{"formula": "Al4 As1 N1 P2", "sg": "P3m1, #156", "xc": "PET-MAD-S 1.6 (machine-learned potential)", "elastic constant C44 [GPa]": 45.87, "isotropic Poisson ratio (VRH)": 0.288, "empirically predicted hardness HV [GPa]": 6.879, "aggregate compressional wave velocity VP [km s⁻¹]": 7.233, "transverse wave speed cT in a polycrystalline solid [km s⁻¹]": 3.946, "θD from the mean sound velocity [K]": 496.7}
{"formula": "N1 Nb1 Zr1", "sg": "P4/nmm, #129", "xc": "HSE", "min. optical phonon freq. at Γ (imag. as negative) [cm⁻¹]": 143.0}
{"formula": "scandium monotelluride", "sg": "P6₃/mmc, #194", "case": "+0.75% biaxial strain in the (10-10) plane", "xc": "r²SCAN", "calculated band gap [eV]": 0.00}
{"formula": "C2 N4 O4 Se3", "sg": "C2/c, #15", "case": "on the lattice of C2N4O4S3", "xc": "r²SCAN+D3(BJ)", "calculated lowest direct band-gap energy E_dir [eV]": 1.227}
{"formula": "ordered W₀.₇₅Mo₀.₂₅O₃", "sg": "I4mm, #107", "case": "+1.2% uniaxial strain along [100]", "xc": "HSE", "calculated lowest direct band-gap energy E_dir [eV]": 1.444, "median optical transition energy [eV]": 6.369, "strain-induced change in total energy [meV atom⁻¹]": 3.042, "axial stress under uniaxial loading (tensile positive) [GPa]": 6.087}
{"formula": "Al5 Re2 Ta1 Ti1", "sg": "Cm, #8", "xc": "rSCAN", "calculated band gap [eV]": 0.00}
{"formula": "alpha-titanium", "xc": "rSCAN", "average electron speed at the Fermi level [10⁵ m/s]": 2.931}
{"formula": "Cd4 Sb2 Te1", "sg": "I4/mmm, #139", "xc": "r²SCAN", "electronic density of states near the Fermi level (within about 0.2 eV) [states/eV per atom]": 0.574}
{"formula": "Co1 Fe1 La6 Sn2", "sg": "I4mm, #107", "case": "-3% uniaxial strain along [100], other dimensions held", "xc": "GGA-PBEsol", "electronic density of states near the Fermi level (within about 0.2 eV) [states/eV per atom]": 0.661, "strain-induced change in total energy [meV atom⁻¹]": 8.705, "axial stress under uniaxial loading (tensile positive) [GPa]": -3.361}
{"formula": "H1 Li1 Sn1", "sg": "P2₁/m, #11", "xc": "BEEF-vdW", "average volume per atom [Å³/atom]": 17.9}
{"formula": "MnFe6Ga6", "sg": "Immm", "xc": "TM", "electronic density of states near the Fermi level (within about 0.4 eV) [states/eV per atom]": 0.436, "spin polarisation near the Fermi level [%]": -25.75, "largest single-site spin moment (m_max) [μ_B]": 3.713}
{"formula": "Al1 Bi1 Mg2 O6", "sg": "R3, #146", "case": "+1.6% biaxial strain in the (0001) plane", "xc": "r²SCAN", "strain-induced change in total energy [meV atom⁻¹]": 5.588, "⟨σ∥⟩ (tension positive) [GPa]": 5.621}
{"formula": "KBaAs", "sg": "P-62m", "xc": "r²SCAN", "harmonic mean of the directional hole effective masses [m₀]": 0.376, "Hill shear modulus [GPa]": 14.31, "VRH Young's modulus [GPa]": 36.57, "elastic constant C11 [GPa]": 44.89, "elastic constant C12 [GPa]": 21.38}
{"formula": "La1 Na2 Sc1 Te4", "sg": "P2/m, #10", "case": "on the lattice of Na2YScTe4", "xc": "GGA-PBEsol", "bulk modulus B [GPa]": 40}
{"formula": "Ga4 S2 Se1 Te1", "case": "two-dimensional (2D) nanosheet, +1.5% uniaxial strain along a shortest lattice vector", "xc": "MS2", "remark": "doubtful", "CBM depth below vacuum [eV]": 3.98}
{"formula": "Cd2 In3 Mn1 S8", "sg": "R3̄m, #166", "xc": "SevenNet-l3i5 (machine-learned potential)", "elastic constant C44 [GPa]": 12.71, "isotropic Poisson ratio (VRH)": 0.384, "aggregate compressional wave velocity VP [km s⁻¹]": 4.280, "transverse wave speed cT in a polycrystalline solid [km s⁻¹]": 1.857, "θD from the mean sound velocity [K]": 219.6}
{"formula": "carbon bisulfide", "sg": "P4₂/mnm, #136", "case": "+1.5% biaxial strain in the (001) plane", "xc": "r²SCAN+D3(BJ)", "remark": "doubtful", "me* [m₀]": 1.47}
{"formula": "C2 Cl4 N3 P1", "sg": "Cmcm, #63", "case": "at 0.5 GPa", "xc": "MS0", "harmonic mean of the directional hole effective masses [m₀]": 1.860}
{"formula": "MnAl2TiO6", "sg": "R3", "case": "-0.5% biaxial strain in the (0001) plane", "xc": "HSE", "remark": "not the ground state", "unit-cell edge length a [Å]": 4.944, "c [Å]": 13.34, "volumetric mass density [g/cm³]": 4.458, "mean NN distance [Å]": 1.893, "d_min(O–first shell) [Å]": 1.844, "maximum first-shell O–neighbour separation r_max [Å]": 2.306}
{"formula": "Ir2 Mg1 Sn2", "sg": "Pmmn, #59", "xc": "r²SCAN+rVV10+SOC", "ΔEf [eV per atom]": -0.34}
{"formula": "Cl1 Cs2 F5 Na1 V1", "sg": "I4mm, #107", "case": "spins ferromagnetic", "xc": "HSE", "magnetization M [Bohr magnetons per atom]": 0.20}
{"formula": "Ag2 Te3", "sg": "R3̄m, #166", "xc": "RPA@r²SCAN", "ΔEf [eV per atom]": 0.07}
{"formula": "caesium tin iodide", "sg": "Cmcm, #63", "xc": "HSE", "calculated lowest direct band-gap energy E_dir [eV]": 2.518}
{"formula": "As1 Bi2 Ga3", "sg": "P4/mmm, #123", "xc": "GGA-PBEsol", "bulk modulus B [GPa]": 59}
{"formula": "Cu1 O2 Sn1", "sg": "C2/m, #12", "xc": "r²SCAN+D3(BJ)", "largest single-site spin moment (m_max) [μ_B]": 0.621}
{"formula": "monoclinic niobium(IV) telluride", "sg": "C2/m, #12", "xc": "GGA-PBEsol", "average volume per atom [Å³/atom]": 25.3, "expt.": "volume = 26.20 Å³/atom (diffraction)"}
{"formula": "MgSiO3 post-perovskite", "sg": "Cmcm", "case": "+1.2% uniaxial strain along [100]", "xc": "r²SCAN", "average volume per atom [Å³/atom]": 8.2, "expt.": "unstrained MgSiO3 (Pbca): volume = 10.43 Å³/atom (diffraction)"}
{"formula": "Ti2Mn2Ir2GaAl", "sg": "P-4m2", "xc": "GGA-PBEsol", "volumetric mass density [g/cm³]": 10.75, "mean NN distance [Å]": 2.577, "unit-cell edge length a [Å]": 4.216, "c [Å]": 5.967, "mean bond length between the Ir site and its 8 nearest neighbours [Å]": 2.583}
{"formula": "iron hemiboride", "sg": "I4/mcm, #140", "case": "+1.2% biaxial strain in the (001) plane", "xc": "SevenNet-0 (machine-learned potential)", "strain-induced change in total energy [meV atom⁻¹]": 3.308, "⟨σ∥⟩ (tension positive) [GPa]": 4.783}
{"formula": "C2 Cd1 Zn1 Zr4", "sg": "P6̄m2, #187", "xc": "PET-MAD-S 1.6 (machine-learned potential)", "Hill shear modulus [GPa]": 52.43, "VRH Young's modulus [GPa]": 135.0, "elastic constant C11 [GPa]": 222.0, "elastic constant C12 [GPa]": 60.43, "elastic constant C13 [GPa]": 52.53, "elastic constant C33 [GPa]": 183.9}
{"formula": "Mn2 Nb1 Te4", "sg": "C2/m, #12", "xc": "HSE", "largest single-site spin moment (m_max) [μ_B]": 4.364}
{"formula": "Au2 Ga1 Mg2", "sg": "Immm, #71", "case": "+3% biaxial strain in the (010) plane, other dimensions held", "xc": "r²SCAN", "electronic density of states near the Fermi level (within about 0.2 eV) [states/eV per atom]": 0.284, "strain-induced change in total energy [meV atom⁻¹]": 17.75, "⟨σ∥⟩ (tension positive) [GPa]": 4.707}